First-principles data

revPBE+D3 gives TmAu2 (I4/mmm, tetragonal) a formation energy per atom of -0.9 eV/atom.

optB88-vdW predicts that niobium iron antimonide half-Heusler has a formation energy per atom of -0.3 eV/atom.

DFT-HSE06 gives hafnium nickel tin half-Heusler a formation energy per atom of -0.7 eV/atom.

vdW-DF2 predicts that YAB (YAB) has a formation energy per atom of -3.1 eV/atom.

DFT-PBEsol gives KCu3S2 (C2/m, monoclinic) a formation energy per atom of -0.5 eV/atom.

DFT-r2SCAN gives vacancy-ordered double perovskite rubidium hexabromotellurate a formation energy per atom of -1.2 eV/atom.

DFT-HSE06 gives CuHg(SeO3)2 (P21/c, monoclinic) a formation energy per atom of -0.7 eV/atom.

rev-vdW-DF2 predicts that Nd2Te3 (neodymium(III) telluride) (Pnma, orthorhombic) has a formation energy per atom of -1.5 eV/atom. As measured, Nd2Te3 (phase not stated) has a formation enthalpy of -190 kcal/mol (298 K).

r2SCAN0 gives rock-salt sodium bromide (Fm-3m, cubic) a formation energy per atom of -1.9 eV/atom. In experiments on NaBr (Fm-3m), the formation enthalpy is -361 kJ/mol (compiled standard enthalpy).

vdW-DF3-opt2 gives T′-neodymium cuprate a formation energy per atom of -2.8 eV/atom.

rVV10 predicts that K2PdSe10 (Pbam) has a formation energy per atom of -0.4 eV/atom.

DFT-r2SCAN gives LiOH (lithium hydroxide) (P4/nmm, tetragonal) a formation energy per atom of -1.6 eV/atom. In experiments on LiOH (P4/nmm), the formation enthalpy is -487.2 kJ/mol, or -1.683 eV/atom (tetragonal, 298 K).

optB88-vdW predicts that ErPO4 (I41/amd) has a formation energy per atom of -3.3 eV/atom. Experimentally, it has a formation enthalpy of -1985 kJ/mol (powder, 298 K, oxide-melt drop solution calorimetry).

RPBE gives P2Se5 (phosphorus pentaselenide) (P21/c, monoclinic) (remark: it relaxed far from the starting structure) a formation energy per atom of 0.0 eV/atom.

MS2 predicts that IrO2 (iridium oxide) (P42/mnm, tetragonal) has a formation energy per atom of -0.8 eV/atom. Experimentally, it has a formation enthalpy of -241.5 kJ/mol (298 K).

RPBE predicts that LiN3 (C2/m) has a formation energy per atom of 0.0 eV/atom. When LiN3 (C2/m) is measured, the formation enthalpy is 10.8 kJ/mol (298 K).